First-principles data

compound; space group; experiment; method; atomic volume [Å3/atom]
Hg2Zn3Se3Te2; Cm; -; Stillinger-Weber (force field); 27.0
Al₂BP₂As; I-4m2, no. 119; -; r2SCAN; 18.1
Mg2Zn4S5Se; P1; -; PBEsol; 20.8
TaNbCN; P3m1, no. 156; -; r2SCAN; 11.2
ordered Cs₀.₅Rb₀.₅VN₂; F-43m, no. 216; -; optB86b-vdW; 17.9
Sr₂PtCd₃Ga₄; P-4m2, no. 115; -; HSE06; 23.2
PdRhAg; P2/m; -; PBEsol; 14.8
Hg2SiGeS2; Pc; -; MS-B86bl; 25.5
MgAg₃; P6₃/mmc, no. 194; MgAg3 (Pm-3m): volume 17.34 Å³/atom (diffraction); PET-OMat-S (machine-learned potential); 18.0
Co₆Pd; I4/mmm, no. 139; -; r2SCAN; 11.5
Ti₄PbSiN₂; P2/m, no. 10; -; r2SCAN+rVV10; 13.8
V4Co3Ru; Im-3m; -; r2SCAN+rVV10; 12.3
ordered BiSb₂O₄Br₀.₅Cl₀.₅; I4/mmm, no. 139; -; LDA; 16.0
Ti2TaNb3Mo10; Pmmm; -; MACE-MPA-0 (machine-learned potential); 16.4
SrAg₂SiTe₃Se; P1, no. 1; -; SG4; 27.5
ordered Mg₀.₇₅Zn₀.₂₅Au; P4/mmm, no. 123; -; r2SCAN; 17.0
HfTa2Rh3Zn6; Cmm2; -; PBEsol; 14.8
rock-salt NbC; Fm-3m; volume 11.16 Å³/atom (diffraction); PBEsol; 11.0
Au8Al; I4/mmm; -; r2SCAN; 17.2
potassium hexafluoroantimonate; Fm-3m, no. 225; -; PBEsol+D3(BJ); 22.6
NbRh₅In₄; P4/mmm, no. 123; -; MACE-MPA-0 (machine-learned potential); 16.9
CaPb; P4/mmm, no. 123; -; PBEsol; 28.7
Hf₄ZrAl; P-6, no. 174; -; r2SCAN; 21.3
Sr2Sb2O2Se3; C2/m; Sr2Sb2O2Se3 (P21/c): volume 24.05 Å³/atom (295 K, diffraction); PBEsol; 23.2